α-CsPbCl₃ by r2SCAN0 -> a 5.670 Å [lab value: a = 5.605 Å (cubic)]
chalcopyrite CuGaS2 [I-42d] by revTPSS -> calculated E_g 0.8 eV [lab value: band gap 2.53 eV (chalcopyrite, 298 K, direct)]
cubic SrTiO₃ by vdW-DF-cx -> a 3.900 Å [lab value: a = 3.905 Å (cubic perovskite, single crystal, XRD)]
L21 Rh₂MnGe by PBE0 -> spin magnetic moment of Rh 0.51 μB, spin magnetic moment of Mn 4.09 μB
chalcopyrite MnGeAs₂ by r2SCAN0 (remark: in its own antiferromagnetic order) -> net magnetization 0.0 μB/atom
triclinic CuWO₄ by vdW-DF3-opt2 -> formation energy -1.8 eV/atom [lab value: formation enthalpy -1105 kJ/mol, or -1.9088 eV/atom (298 K)]
Sr(N₃)₂ [Fddd, No. 70] by PBE0 -> volume per atom 15 A^3/atom
RuIn₃ intermetallic [P4₂/mnm, No. 136], at the r2SCAN geometry by G0W0@HSE06 -> calculated smallest direct band-gap energy E_g,dir 1.01 eV
ZnSO4·7H2O [P212121] by BEEF-vdW -> c33 29.4 GPa, c44 10.0 GPa, c66 16.2 GPa
MnP-type PtGe [Pnma] by HSE06+D3 -> a 5.698 Å, unit-cell edge length b 3.628 Å, c-axis lattice parameter 6.034 Å [lab value: a = 5.719, b = 3.697, c = 6.084 Å (diffraction, on the paper's own axes)]
Cr₂(SO₄)₃ [R-3, No. 148] by optB86b-vdW -> spin magnetic moment of Cr 2.37 μB
ScRh3 [Pm-3m] by PBEsol -> volume per atom 15 A^3/atom [lab value: volume 14.83 Å³/atom (diffraction)]
CsGdHgSe₃ (cesium gadolinium mercury selenide) [Cmcm, No. 63] by PBE0 -> formation energy -1.4 eV/atom
delta-MoN [P63mc] by BEEF-vdW -> net magnetization 0.0 μB/atom
Cs₂KMnF₆ (cesium potassium manganese fluoride) [Fm-3m, No. 225] by SCAN -> calculated smallest direct band-gap energy E_g,dir 1.52 eV
full-Heusler Co₂FeGa by HSEsol -> net magnetization 1.4 μB/atom [lab value: saturation moment per atom 1.29 μB (at 4.2 or 5 K)]